DFT results

Formula; Symmetry; Case; experiment; Functional; Remark; Result
tetragonal SrMgSbF; P4/nmm; (102) slab; -; r2SCAN meta-GGA; -; surface energy σ 0.48 J m-2
triclinic Lu7AgGe4O20; P-1; -; -; r2SCAN meta-GGA; -; E_f -2.81 eV/atom
hexagonal HfNiAl; P-62m; -; -; r2SCAN meta-GGA; -; magnetic moment per atom 0.00 μB/atom
orthorhombic Cu2HgSnTe4; Pmn2_1; -; -; r2SCAN+rVV10; -; average volume per atom 29.7 Å^3/atom
orthorhombic Sc7O6N2; Cmcm; -; -; r2SCAN meta-GGA; -; average volume per atom 11.1 Å^3/atom
orthorhombic Ba2MnO3; Pnma; -; Ba2MnO3 (Cc): volume = 17.88 Å³/atom (diffraction); r2SCAN+U; -; average volume per atom 17.7 Å^3/atom
tetragonal Cs16Ag8In7BrCl48; I4/mmm; -; -; a learned potential, harmonic, on a structure that the potential relaxed and DFT didn't; -; "wavenumber of the lowest-lying q = 0 optical phonon computed with an ML potential (negative for an unstable mode) 27 cm-1; maximum phonon frequency at Γ from a machine-learned interatomic potential (no NAC) 339 cm-1; lowest cell-doubling zone-boundary phonon frequency (MLIP, imaginary modes shown as negative) 23 cm-1; wavenumber of the largest imaginary mode from a machine-learned force field (written as negative, 0 if absent) 0 cm-1; highest phonon frequency from a machine-learned interatomic potential 339 cm-1; average vibrational frequency calculated with a machine-learned force field 117 cm-1"
monoclinic ErScNi; Pm; (201) slab, no spin; -; r2SCAN meta-GGA; -; surface energy σ 1.33 J m-2
monoclinic Bi2O3 (bismuth oxide); C2/m; no spin; "Bi2O3 (P21/c): cohesive energy = 1735.6 kJ/mol, or 3.5977 eV per atom (298.15 K, enthalpy of atomisation at 298 K); Bi2O3 (α, P21/c): density = 9.39 g/cm³"; r2SCAN meta-GGA; -; "density 8.61 g/cm3; energy of cohesion 3.87 eV/atom"
wurtzite magnesium selenide; -; -; -; DD-RSH-CAM with spin-orbit coupling; -; theoretical E_g^dir − E_g (DD-RSH-CAM) 0.00 eV
orthorhombic Mg2Nb5Ir5Zn3Sb2; Imm2; (010) slab; -; r2SCAN meta-GGA; may be polar; surface energy σ 1.69 J m-2
monoclinic WO(P2O7); C2/m; -; -; r2SCAN+rVV10; -; E_f -2.29 eV/atom
Cr2Mn2SiB4; Immm; -; -; r2SCAN meta-GGA; -; "density 6.11 g/cm3; energy above the convex hull of competing phases 22 meV atom⁻¹; energy of cohesion 5.15 eV/atom; DOS at E_F 0.25 per eV per atom"
monoclinic ordered Na0.5Li0.5BiO3; P2_1/c; -; -; HSE06 hybrid DFT; -; E_f -1.07 eV/atom
tetragonal ZrRuTe; P4/nmm; -; -; HSE06 hybrid DFT; -; theoretical bandgap energy 0.00 eV
monoclinic Sr5Ga6O14; P2_1/c; -; -; r2SCAN meta-GGA; -; magnetic moment per atom 0.00 μB/atom
rhombohedral Sb4Te; R-3m; -; -; r2SCAN+D4; -; magnetic moment per atom 0.00 μB/atom
tetragonal NiPdGe; P4/nmm; -; -; r2SCAN meta-GGA; -; average volume per atom 13.5 Å^3/atom
Sr2(AsO4)Cl; Cmce; -; -; HSE06 hybrid DFT; -; smallest HSE06 direct gap between the first and second conduction bands near the band edge (up to 5 eV) 1.40 eV
RbKSn2; I41/acd; (100) surface; -; r2SCAN+rVV10; -; surface energy σ 0.32 J m-2
hexagonal Sc2B3C; P6/mmm; -; -; DFT (PBEsol); -; "shear modulus 224 GPa; E-modulus 500 GPa"
rhombohedral LiBe6I13; R-3; -; -; r2SCAN+rVV10; -; theoretical smallest direct gap 2.82 eV
W4IrC3; P-6m2; -; -; r2SCAN meta-GGA; -; "shear modulus 246 GPa; E-modulus 608 GPa"
orthorhombic SrGdO2F; Pnma; -; -; an estimate of Ce³⁺'s light (r2SCAN+U ΔSCF and a learned potential's force constants, scaled to measurement); -; estimated Ce³⁺ 5d–4f photoluminescence (PL) energy 2.19 eV
Ba2CdSbP; Cmc21; interstitial H; -; r2SCAN+rVV10; -; "volume change on inserting one H atom 2.8 Å3; change in total magnetization of the cell upon insertion of one H atom 0.00 μB"
orthorhombic Tb2S3 (terbium(III) sulfide); Pnma; -; -; GW (G0W0 from r2SCAN); 4f levels left out; theoretical bandgap energy 1.74 eV
orthorhombic Ba4CaYW4N12; Cmmm; -; -; r2SCAN meta-GGA; -; "density 7.85 g/cm3; energy of cohesion 5.80 eV/atom; DOS at E_F 0.088 per eV per atom"
cubic Pd6PbTe; Fm-3m; -; -; r2SCAN meta-GGA; -; incompressibility 142 GPa
Cd2Zn2PSeSBr; Pc; -; -; HSE06 hybrid DFT; -; theoretical bandgap energy 2.14 eV
trigonal MgZnGeSeBrCl3; P3m1; -; -; r2SCAN meta-GGA; -; theoretical bandgap energy 2.52 eV
tetragonal NaPb; P4/mmm; -; NaPb (I41/acd): formation enthalpy = -0.239 eV/atom (298 K); r2SCAN meta-GGA; -; E_f -0.22 eV/atom
cubic ordered CsIn0.5Al0.5F3; Fm-3m; -; -; r2SCAN meta-GGA; -; E_f -3.16 eV/atom